{"formula": "monoclinic HfZrGe2O8", "sg": "No. 12", "case": "+1% uniaxial strain along [010]", "xc": "DFT-PBE", "calculated band gap [eV]": 1.4}
{"formula": "orthorhombic Ca6SiGeO2", "sg": "No. 44", "xc": "HSE06@PBE", "calculated band gap [eV]": 0.8, "measured": "Ca6SiGeO2 (alloy, Pnma): band gap 0.84 eV (diffuse reflectance)"}
{"formula": "cubic BaTiO3", "case": "-3.6% uniaxial strain along [110], other dimensions held", "xc": "HSE03", "calculated band gap [eV]": 2.9, "measured": "unstrained BaTiO3 (Pm-3m): band gap 3.41 eV (thermal gap from high-temperature equilibrium conductivity (above 600 C), conductivity minimum vs PO2)"}
{"formula": "monoclinic RbH2PO4", "sg": "No. 14", "xc": "DFT-r2SCAN", "calculated band gap [eV]": 6.0}
{"formula": "monoclinic HfSi2O6", "sg": "No. 5", "xc": "revPBE", "calculated band gap [eV]": 5.3}
{"formula": "monoclinic Ga2Al2P3As", "sg": "No. 6", "case": "+2.4% biaxial strain in the (100) plane", "xc": "HSE06@PBE", "calculated band gap [eV]": 1.9}
{"formula": "SnMoS4", "sg": "P21/m", "case": "-1.5% biaxial strain in the (001) plane, other dimensions held", "xc": "vdW-DF-C09", "calculated band gap [eV]": 0.0}
{"formula": "rhombohedral Hf2Ti2C3N", "sg": "No. 160", "case": "-1.6% uniaxial strain along [1-100]", "xc": "DFT-PBE", "calculated band gap [eV]": 0.0}
{"formula": "monoclinic zirconium titanium palladium silicide (Zr2TiPdSi4)", "sg": "No. 6", "case": "+1.2% biaxial strain in the (010) plane", "xc": "SCAN", "calculated band gap [eV]": 0.0}
{"formula": "tetragonal platinum mercury phosphide (Pt5HgP)", "sg": "No. 123", "xc": "revTPSS", "calculated band gap [eV]": 0.0}
{"formula": "monoclinic CrTiCN", "sg": "No. 8", "xc": "SCAN", "calculated band gap [eV]": 0.0}
{"formula": "Zr2CrB2", "sg": "P4/mbm", "case": "+3% biaxial strain in the (001) plane, other dimensions held", "xc": "DFT-PBEsol", "remark": "not the ground state", "calculated band gap [eV]": 0.0}
{"formula": "black orthorhombic CsPbI3", "xc": "PBE0@PBE", "calculated band gap [eV]": 3.9}
{"formula": "orthorhombic ordered NiGe0.5Si0.5", "sg": "No. 26", "case": "-1.2% biaxial strain in the (001) plane", "xc": "rev-vdW-DF2", "calculated band gap [eV]": 0.0}
{"formula": "trigonal yttrium scandium gallium nitride (YSc2Ga3N6)", "sg": "No. 156", "case": "at 3 GPa", "xc": "DFT-PBEsol", "calculated band gap [eV]": 0.7}
{"formula": "orthorhombic vanadium tungsten titanium oxide (VWTi2O8)", "sg": "No. 47", "xc": "DFT-PBEsol", "calculated band gap [eV]": 0.0}
{"formula": "rhombohedral scandium zinc indium oxide (ScZnInO4)", "sg": "No. 160", "xc": "DFT-HSE06", "calculated band gap [eV]": 3.5}
{"formula": "cubic strontium lead hafnium oxide (SrPbHf2O6)", "sg": "No. 225", "case": "on the lattice of SrCaHf2O6", "xc": "PBE0", "calculated band gap [eV]": 5.3}
{"formula": "trigonal GeZnO2", "sg": "No. 156", "xc": "DFT-PBE", "remark": "doubtful", "calculated band gap [eV]": 0.4}
{"formula": "Ba2LiScO4", "sg": "P4/mmm", "case": "+1% biaxial strain in the (001) plane", "xc": "DFT-HSE06", "calculated band gap [eV]": 3.1}
{"formula": "GeSiO4", "sg": "P321", "xc": "PBE0", "calculated band gap [eV]": 6.6}
{"formula": "orthorhombic yttrium scandium indium nitride (Y2Sc5InN8)", "sg": "No. 65", "xc": "DFT-r2SCAN", "calculated band gap [eV]": 0.9}
{"formula": "orthorhombic IrCo3 intermetallic", "sg": "No. 65", "xc": "DFT-PBEsol", "calculated band gap [eV]": 0.0}
{"formula": "hexagonal Ni2PI", "sg": "No. 187", "xc": "HSEsol", "calculated band gap [eV]": 0.0}